Simulation summary

Calculations on Na3CuO2 [R-3c] with MACE-MPA-0 (machine-learned potential) yield a V/N of 15.2 A^3/atom. With PET-OMat-S (machine-learned potential), we obtain for Sb substituting for Si (site 1 of 3) in GeSi9 [I-4] (1 in 27) a substitution energy E_sub of 0.94 eV. Calculations on an In-on-Al substitution (InAl) in Ti5Al2C3 MAX phase (16.7% In doping) with LDA yield a lattice constant a of 3.031 Å, a c lattice constant of 48.00 Å, an average distance from the impurity site to the 12 nearest atoms of 2.965 Å and a ΔV_atom/V_atom of 1.065 %. Calculations on a neutral Te-on-Se antisite in Ga4Te3Se [P3m1] (32-atom cell, from the pure elements) with PBE+D3(BJ) yield a defect formation enthalpy ΔH_f of 0.37 eV. With PBEsol, we obtain for Pt2Ni2SiGe3 [I4mm] a V/N of 14.0 A^3/atom. With MACE-MPA-0 (machine-learned potential), we obtain for Ca6SiCO2 [Fm-3m] an enthalpy of formation of -1.12 eV/atom. With LAK, we obtain for a neutral Se-on-S antisite (SeS) in Ge2 S1 Se2 Sn1 [#156] (pure-element reservoirs, 24-atom supercell) (remark: doubtful: it includes the strain energy of another functional's geometry) a defect formation enthalpy ΔH_f of 0.43 eV. Calculations on half-Heusler TiNiSn [#216] with PBEsol yield a lattice constant a of 5.868 Å. Measurements on TiNiSn (F-43m) find a = 5.93 Å (half-Heusler, powder). Calculations on the (0 0 1) Cu1 O2 Sr1 surface [#63] (slab thickness = 8.0 Å) with PBE yield an ionization potential of 3.95 eV. Calculations on a (001) film of NaCl (about 14 Å thick, with Ag for the outermost Na) with PBE yield an ionization potential of 5.77 eV. With HSE06@PBE, we obtain for the (0 0 1) Cl1 Na1 O3 surface [#11] (slab thickness = 18.7 Å) an electron affinity (EA) of 1.06 eV. With PBEsol, we obtain for Mg substituting for Co (6-fold site) in Co3S4 [I41/amd] (1 in 12) (remark: doubtful) a mean density of states in a window of roughly ±0.4 eV centred on E_F of 0.657 states/eV per atom.